Calculated properties

SrCoO2 [I-42d] by r²SCAN+U => highest magnetic moment on any atom 2.47 μB, μ_0M_s 0.00 T, ferromagnetic stabilization energy relative to the lowest competing magnetic order -12.5 meV per magnetic atom
Mn$_{2}$RuRh [#225] by r²SCAN => highest magnetic moment on any atom 3.63 μB, spin polarization ratio at the Fermi energy (absolute value) 0.0 %
Cu2MnO4 [Fd-3m] by r²SCAN => highest magnetic moment on any atom 3.13 μB, μ_0M_s 0.17 T, spin polarization ratio at the Fermi energy (absolute value) 100 %, ferromagnetic stabilization energy relative to the lowest competing magnetic order 224 meV per magnetic atom
MnMo$_{2}$O$_{7}$ [#148] by PBE+U (remark: the magnetic order is undecided) => highest magnetic moment on any atom 4.25 μB, μ_0M_s 0.00 T, ferromagnetic stabilization energy relative to the lowest competing magnetic order 0.0 meV per magnetic atom
CuFe$_{3}$Sb$_{2}$O$_{8}$ [#166] by r²SCAN => highest magnetic moment on any atom 3.89 μB, μ_0M_s 0.00 T, ferromagnetic stabilization energy relative to the lowest competing magnetic order -27.3 meV per magnetic atom
Cs$_{3}$MnSiO$_{5}$ [#26] by r²SCAN+U => highest magnetic moment on any atom 3.11 μB, μ_0M_s 0.00 T, ferromagnetic stabilization energy relative to the lowest competing magnetic order -79 meV per magnetic atom
post-perovskite CaRuO$_{3}$ by r²SCAN => highest magnetic moment on any atom 1.05 μB, μ_0M_s 0.00 T, ferromagnetic stabilization energy relative to the lowest competing magnetic order -81 meV per magnetic atom
GdCr$_{2}$Si$_{2}$ [#139] by r²SCAN => highest magnetic moment on any atom 7.08 μB, μ_0M_s 0.96 T, spin polarization ratio at the Fermi energy (absolute value) 25 %, ferromagnetic stabilization energy relative to the lowest competing magnetic order -229.3 meV per magnetic atom
CsCoFeO4 [I-4] by r²SCAN => highest magnetic moment on any atom 3.20 μB, ferromagnetic stabilization energy relative to the lowest competing magnetic order -691 meV per magnetic atom
Mn$_{2}$CrNbO$_{6}$ [#146] by r²SCAN+U => highest magnetic moment on any atom 4.16 μB, μ_0M_s 0.00 T, ferromagnetic stabilization energy relative to the lowest competing magnetic order -40 meV per magnetic atom
Na2Hg3F12 [P-1] by r²SCAN (remark: the magnetic order is undecided) => highest magnetic moment on any atom 0.32 μB, μ_0M_s 0.00 T, ferromagnetic stabilization energy relative to the lowest competing magnetic order 0.0 meV per magnetic atom
NaFeF$_{4}$ [#148] by r²SCAN => highest magnetic moment on any atom 4.00 μB, μ_0M_s 0.00 T, ferromagnetic stabilization energy relative to the lowest competing magnetic order -120 meV per magnetic atom
Cs$_{3}$Co$_{2}$O$_{5}$Br [#156] by r²SCAN+U => highest magnetic moment on any atom 2.76 μB, μ_0M_s 0.00 T, ferromagnetic stabilization energy relative to the lowest competing magnetic order -464 meV per magnetic atom
NaVCl$_{3}$ [#148] by r²SCAN+U (remark: the magnetic order is undecided) => highest magnetic moment on any atom 2.53 μB, μ_0M_s 0.31 T, ferromagnetic stabilization energy relative to the lowest competing magnetic order 0.0 meV per magnetic atom
MnF$_{3}$ [#15] by r²SCAN+U => highest magnetic moment on any atom 3.30 μB, ferromagnetic stabilization energy relative to the lowest competing magnetic order 8 meV per magnetic atom; vs measured: ordered moment 4 μB (monoclinic, for Mn, neutron diffraction)
Ni$_{2}$Mo$_{3}$O$_{8}$ [#186] by r²SCAN+U => highest magnetic moment on any atom 1.70 μB, μ_0M_s 0.00 T, ferromagnetic stabilization energy relative to the lowest competing magnetic order -1 meV per magnetic atom; vs measured: ordered moment 1.47 μB (hexagonal, polar honeycomb M2Mo3O8 type, single crystal, for Ni, 2 K, single-crystal neutron diffraction)
Li2NiW2O8 [P-1] by PBE => highest magnetic moment on any atom 1.54 μB, μ_0M_s 0.00 T, ferromagnetic stabilization energy relative to the lowest competing magnetic order -14 meV per magnetic atom; vs measured: ordered moment 1.8 μB (for Ni, at 1.5 K, by neutron diffraction, on a powder)
Ba$_{2}$FeNbO$_{6}$ [#225] by r²SCAN+U => highest magnetic moment on any atom 4.04 μB, μ_0M_s 0.00 T, ferromagnetic stabilization energy relative to the lowest competing magnetic order -24 meV per magnetic atom
double perovskite Ba$_{2}$MnMoO$_{6}$ by HSE06 => highest magnetic moment on any atom 4.23 μB, μ_0M_s 0.00 T; vs measured: ordered moment 4.04 μB (cubic rock-salt-ordered double perovskite, powder, for Mn, neutron diffraction)
Yb2O3 [P-3m1] by r²SCAN+D4 => highest magnetic moment on any atom 0.91 μB, μ_0M_s 0.00 T, ferromagnetic stabilization energy relative to the lowest competing magnetic order -2 meV per magnetic atom; vs measured: Yb2O3 (Ia-3): ordered moment 1.05 μB (for Yb, 1.25 K, site I)
ScCrO$_{3}$ [#161] by r²SCAN => highest magnetic moment on any atom 2.34 μB, μ_0M_s 0.00 T, ferromagnetic stabilization energy relative to the lowest competing magnetic order -11 meV per magnetic atom; vs measured: ScCrO3 (Pnma): ordered moment 2.7 μB (for Cr, at 1.5 K, by neutron diffraction, on a powder)
cubic Pd₃US₄ (palladium uranium sulfide) [Pm3̄n, cubic] by r²SCAN => highest magnetic moment on any atom 2.38 μB, μ_0M_s 0.19 T, spin polarization ratio at the Fermi energy (absolute value) 14 %, ferromagnetic stabilization energy relative to the lowest competing magnetic order 20 meV per magnetic atom
MnSbO4 [I41/a] by r²SCAN+rVV10 => highest magnetic moment on any atom 3.31 μB, μ_0M_s 0.70 T, ferromagnetic stabilization energy relative to the lowest competing magnetic order 12 meV per magnetic atom
perovskite CaFeO$_{3}$ [#62] by PBE+U => highest magnetic moment on any atom 3.50 μB, μ_0M_s 0.84 T, spin polarization ratio at the Fermi energy (absolute value) 100 %, ferromagnetic stabilization energy relative to the lowest competing magnetic order 7 meV per magnetic atom; vs measured: ordered moment 3.5 μB (for Fe, the larger of two Fe moments, in a spiral model, at 15 K, by neutron diffraction, on a powder)